Compound & Symmetry & System & Functional & Remark & Result & experiment \\
\hline
SnW4S3Se7 & P3m1 & on the lattice of SnPt4S3Se7 & DFT (LDA) & doubtful: it relaxed to a cell whose proportions differ from the given one's by over 8% & calculated energy gap 0.0 eV & - \\
Al$_{3}$PAsSb & P3m1 & +0.8% biaxial strain in the (11-20) plane & DFT-r2SCAN & without LO-TO splitting & ω$_{max}$(Γ) 425 1/cm & - \\
Mo$_{3}$Ru & P2/m & - & DFT-HSE06 & - & calculated energy gap 0.0 eV & Mo3Ru (phase not stated): band gap = 0 eV (a metal, no gap) \\
MgCd$_{7}$SSe$_{7}$ & P3m1 & - & mBJ & - & calculated minimum vertical band gap 2.073 eV & - \\
SiSSe & C2/m & -4.5% biaxial strain in the (001) plane, other dimensions held & HSE06+D3 & without LO-TO splitting & ω$_{max}$(Γ) 611 1/cm & - \\
Lu$_{2}$Se$_{3}$ (lutetium(III) selenide) & P2$_{1}$/m & - & DFT-PBEsol & - & energy relative to the R$\bar{3}$c phase 15.83 meV/atom & - \\
Cs$_{2}$Rb$_{2}$BeAsP & R3m & +0.75% biaxial strain in the (0001) plane & DFT-r2SCAN & - & static dielectric constant 9 & - \\
TiS2 & Pca21 & - & HISS+SOC & - & atomic volume 17 Å³/atom & TiS2 (C2/m): volume = 39.12 Å³/atom (diffraction) \\
Zn$_{2}$TeSe & Cm & - & DFT-HSE06 & - & calculated energy gap 2.0 eV & ZnSe0.5Te0.5 (alloy, F-43m): band gap = 2.12 eV \\
ZnTe (zinc telluride) & - & +0.75% biaxial strain in the (111) plane & DFT-PBEsol & - & atomic volume 28 Å³/atom & unstrained ZnTe (F-43m): volume = 28.08 Å³/atom (diffraction) \\
KSbS$_{2}$ & C2/c & +1.5% uniaxial strain along [010], other dimensions held & B1WC & - & calculated energy gap 2.4 eV & unstrained KSbS2 (C2/c): band gap = 1.67 eV (polycrystal, 300 K, database entry flagged as not calculated) \\
BaGeAs$_{2}$O$_{8}$ & C2/m & +1% biaxial strain in the (001) plane & DFT-r2SCAN & - & calculated minimum vertical band gap 3.862 eV & - \\
Ca2ScRuO6 & Fm-3m & - & WC & not the ground state & net spin moment 0.2 Bohr magnetons per atom & - \\
VTa$_{3}$CN$_{3}$ & P3m1 & - & SevenNet-l3i5 (machine-learned potential) & - & G$_{H}$ 144.4 GPa; E$_{Hill}$ 377.7 GPa; single-crystal elastic constant C11 512.9 GPa; single-crystal elastic constant C12 244.5 GPa; single-crystal elastic constant C13 171.8 GPa; single-crystal elastic constant C33 757.9 GPa & - \\
cubic lutetium dihydride & - & - & PET-OMat-S (machine-learned potential) & - & formation energy per atom -0.7 eV atom⁻¹ & formation enthalpy = -49.5 kcal/mol (from dissociation pressures) \\
BaCdO$_{2}$ & R$\bar{3}$m & - & DFT-HSE06 & - & calculated minimum vertical band gap 3.637 eV & - \\
GaAl4N5 & R3m & at 2 GPa & mBJ & - & calculated minimum vertical band gap 4.288 eV & - \\
LaTlS$_{2}$ & R$\bar{3}$m & - & PET-MAD-S 1.6 (machine-learned potential) & without LO-TO splitting & ω$_{max}$(Γ) 233 1/cm & - \\
RuRh$_{2}$Al$_{3}$ & P4/mmm & - & r²SCAN+rVV10+SOC & - & density of states within about 0.2 eV of the Fermi energy 0.250 states/eV per atom & - \\
Ta$_{2}$Mo$_{4}$C$_{3}$N$_{3}$ & P3m1 & - & DFT-PBEsol & - & lowest Γ-point phonon frequency excluding acoustic modes (imaginary reported as negative) 62.08 1/cm & - \\
Pd$_{8}$Si$_{3}$Ge & I4mm & - & DFT-PBEsol & - & bulk elastic modulus 185 GPa & - \\
Be$_{2}$SSe & I$\bar{4}$2d & - & DFT (LDA) & - & calculated energy gap 2.5 eV & - \\
Pb3ZnS3Te & R3m & - & DFT-PBEsol & - & lowest Γ-point phonon frequency excluding acoustic modes (imaginary reported as negative) 29.24 1/cm; average ε$_{∞}$ 12.31; isotropically averaged refractive index n(λ → ∞) 3.509 & - \\
PtAg$_{5}$ & P$\bar{6}$2m & - & MS2 & - & calculated energy gap 0.0 eV & - \\
Al$_{5}$P$_{4}$Sb & I$\bar{4}$ & - & GFN1-xTB (tight binding) & - & G$_{H}$ 33.92 GPa; E$_{Hill}$ 87.32 GPa; single-crystal elastic constant C11 106.6 GPa; single-crystal elastic constant C12 45.53 GPa; single-crystal elastic constant C13 53.09 GPa; single-crystal elastic constant C33 98.37 GPa & - \\
Sr$_{2}$CN$_{2}$BrI & Cm & on the lattice of Ba2CN2BrI & DFT-PBEsol & - & calculated energy gap 3.5 eV & - \\
MgCdHg$_{3}$Te$_{5}$ & R3m & - & PET-OMat-S (machine-learned potential) & - & G$_{H}$ 13.62 GPa; E$_{Hill}$ 35.89 GPa; single-crystal elastic constant C11 55.41 GPa; single-crystal elastic constant C12 24.14 GPa; single-crystal elastic constant C13 19.53 GPa; single-crystal elastic constant C33 58.27 GPa & - \\
PbTe (lead telluride) & P6$_{3}$/mmc & -1.6% uniaxial strain along [11-20] & GAM & - & lowest Γ-point phonon frequency excluding acoustic modes (imaginary reported as negative) -57.61 1/cm & - \\
Zr3HfCN3 & I4mm & - & SG4 & - & formation energy per atom -1.7 eV atom⁻¹ & - \\
Cd2GeSn3Se6 & C2/m & - & rev-vdW-DF2 & - & density of states within about 0.4 eV of the Fermi energy 0.166 states/eV per atom; maximum zone-centre vibrational frequency of the computational cell 146.4 1/cm & - \\
ScCu$_{4}$Sn & F$\bar{4}$3m & - & GAM & - & density of states within about 0.4 eV of the Fermi energy 0.594 states/eV per atom & - \\
MgO2 & Pa-3 & +3% uniaxial strain along [001], other dimensions held & DFT-PBEsol & without LO-TO splitting & ω$_{max}$(Γ) 889 1/cm & - \\